DFT results

| crystal | space group | measured | functional | V/N [Å³/atom] |
|---|---|---|---|---|
| Y4Fe4Al | C2/m | - | r²SCAN | 21.0 |
| cubic Sr2FeTaO6 | Fm-3m | Sr2FeTaO6 (P21/c): volume 12.57 Å³/atom (diffraction) | r2SCAN+U | 12.6 |
| tetragonal KGa3 | I-4m2 | volume 24.30 Å³/atom (diffraction) | r²SCAN | 23.8 |
| TlCeAuSe3 | Cmcm | - | r2SCAN+rVV10 | 26.5 |
| FeNi12Al3 | P4/mmm | - | r²SCAN | 10.9 |
| monoclinic Cs2Ba2PuO6 | C2/m | - | r2SCAN+U | 23.4 |
| orthorhombic Hf4NiC2 | Cmcm | - | r²SCAN | 15.1 |
| triclinic C14H11F2N3S | P-1 | - | r2SCAN+rVV10 | 9.9 |
| monoclinic Cu5ZnGe | C2/c | - | r²SCAN | 12.6 |
| monoclinic Ba4CeRh3O12 | C2/m | - | r²SCAN | 14.6 |
| X2-erbium monosilicate | C2/c | Er2SiO5 (P21/c): volume 12.28 Å³/atom (diffraction) | r²SCAN | 13.0 |
| cubic antiperovskite Sr3PbO | - | volume 27.32 Å³/atom (diffraction) | r2SCAN+rVV10 | 27.2 |
| cubic Nb6RuAl | Pm-3 | - | r²SCAN | 17.1 |
| monoclinic Zr2Ir4Zn3 | C2/m | - | r²SCAN | 15.5 |
| rhombohedral AmCm3Zr4O14 | R-3m | - | r²SCAN | 13.8 |
| monoclinic NdBrCl2 | P21/m | - | r2SCAN+rVV10 | 26.5 |
| tetragonal PrRh2Si2 | I4/mmm | - | r²SCAN | 17.2 |
| orthorhombic CsRhF5 | Imma | - | r²SCAN | 19.1 |
| GaSiAsSe | P3m1 | - | r2SCAN+rVV10 | 23.8 |
| rhombohedral Na2TlPuI6 | R3 | - | r2SCAN+rVV10 | 40.9 |
| LiLaHf2N4 | Cmcm | - | r²SCAN | 12.3 |
| Sr2Pd7ZnP3 | I-4m2 | - | r²SCAN | 17.5 |
| cubic Ni21Ga2B6 | Fm-3m | - | r²SCAN | 9.6 |
| monoclinic Rb2CrNpS4 | P2/m | - | r2SCAN+rVV10 | 25.0 |
| triclinic C13H7Cl2N2O2 | P-1 | - | r2SCAN+rVV10 | 11.3 |
| rhombohedral RbLaIn2Br6 | R3 | - | r2SCAN+rVV10 | 38.1 |
| monoclinic HgIn2I8 | C2/m | - | r2SCAN+rVV10 | 41.8 |
| Tl3TaSe3S | R3m | - | r2SCAN+rVV10 | 29.9 |
| orthorhombic TiInBi | Ima2 | - | r²SCAN | 23.8 |
| CoIr2Al4 | R-3m | - | r²SCAN | 14.4 |
| Pt2AuGe4 | R-3m | - | r²SCAN | 18.4 |
| orthorhombic Pd8AlGe2 | Immm | - | r²SCAN | 15.0 |